First-principles data

formula; symmetry; case; method; remark; result; experiment
In3Al3P2As4; P3m1; -; GW (G₀W₀@HSE06); -; theoretical energy band gap 1.56 eV; -
Bi3SbS2Te4; R3m; (0001) in-plane biaxial strain of -3.6%; r²SCAN+rVV10; -; theoretical E_g (direct) 1.108 eV; -
lanthanum dicarbide; Fm-3m; -; LDA (VWN); -; "electronic DOS in a window of about ±0.2 eV centered on the Fermi energy 0.917 states/eV per atom; mean carrier speed at the Fermi energy 4.936 10⁵ m/s"; -
Pb3Hf2S7; I4/mmm; -; r²SCANh; -; theoretical energy band gap 1.52 eV; -
Sn2H2Cl4; P2_1/c; -; DFT-HSE06; doubtful; CBM effective mass 1.44 m₀; -
Sb4Al3P6As; R3m; -; DFT-r2SCAN; -; electronic DOS in a window of about ±0.4 eV centered on the Fermi energy 0.259 states/eV per atom; -
CoAgAl2; Fm-3m; under an applied pressure of 7.5 GPa; DFT-PBEsol; -; "electronic DOS in a window of about ±0.2 eV centered on the Fermi energy 0.539 states/eV per atom; mean carrier speed at the Fermi energy 5.503 10⁵ m/s"; -
marcasite iron(II) disulfide; -; -; PET-OMAD-S+D3(BJ) (machine-learned potential); -; cell volume per atom 12.7 Å³ per atom; volume 13.61 Å³/atom (diffraction)
Rh4NiFe5; P3m1; -; DFT-PBEsol; -; net magnetic moment μ 1.37 μB/atom; -
NbW4CrN6; P-6m2; spin-paired calculation; DFT-r2SCAN; doubtful: the cells may be in different spin or electronic states, so their differences needn't come from the stated change; energy referenced to the state obtained from a ferromagnetic (FM) initial guess 431.9 meV per Cr atom; -
Ti2Ni7; Fmmm; -; PET-OMat-S (machine-learned potential); -; lowest Γ-point phonon frequency excluding acoustic modes (imaginary reported as negative) -61.99 1/cm; -
C14H24Si2; C2/m; -; rVV10; doubtful; reciprocal of the direction-averaged inverse hole effective mass 2.648 m₀; -